| Crystal | Space group | Theory | Calculated band gap [eV] | measured |
|---|---|---|---|---|
| intermetallic NiAl₅ | I4/mcm | r2SCAN | 0.00 | - |
| cesium lithium thorium sulfide (CsLiThS₃) | Cmcm | HSE06 | 3.70 | - |
| cesium rhodium vanadium sulfide (Cs₂RhVS₄) | Fddd | r2SCAN+rVV10 | 0.56 | - |
| LaKSiS₄ | P2₁/m | HSE06 | 3.54 | - |
| NbTl₂O₃F | I4mm | HSE06 | 2.80 | - |
| ULiSiO₅ | C2/c | HSE06 | 3.99 | - |
| rubidium thorium fluoride (Rb₂ThF₆) | P-62m | HSE06 | 8.73 | - |
| intermetallic Ba₂AuIn₃Sn₄ | P-4m2 | r2SCAN | 0.00 | - |
| La₂HCl₃ | C2/m | HSE06 | 0.59 | - |
| cesium lithium thallium chloride (CsLi₂TlCl₆) | Cm | HSE06 | 3.28 | - |
| Rb₂CsGe₂Cl₇ | C2/m | HSE06 | 2.39 | - |
| AuTeSe₄ | C2/m | r2SCAN+rVV10 | 0.00 | - |
| Rh2O3 | Pbcn | HSE06 | 2.54 | Rh2O3 (I, R-3c): band gap = 1.4 eV |
| V₂TiSe₄S₂ | P3m1 | HSE06 | 0.22 | - |
| thallium yttrium zirconium selenide (Tl₂Y₂ZrSe₆) | C2/m | HSE06 | 1.52 | - |
| GeSb₄Se₄ | P-3m1 | HSE06 | 0.00 | - |
| C₁₃H₁₈O₂S₅ | C2/c | HSE06 | 3.07 | - |
| intermetallic Ca₄MgGa₂ | R-3m | r2SCAN | 0.00 | - |
| strontium platinum arsenide (SrPt₄As₆) | C2/c | HSE06 | 0.43 | - |
| NH4NaSO4·2H2O | P212121 | HSE06 | 7.03 | - |
| TlIO₂Cl₂ | Cmcm | HSE06 | 1.99 | - |
| rubidium silver vanadium oxide (RbAg₂VO₄) | I-42m | HSE06 | 2.78 | - |
| titanium tin telluride (Ti₄SnTe₈) | F-43m | HSE06 | 0.12 | - |
| tetragonal Pb₂CsBr₅ | I4/mcm | HSE06 | 3.87 | optical gap = 3.4 eV (tetragonal layered, single crystal, UV-vis absorption) |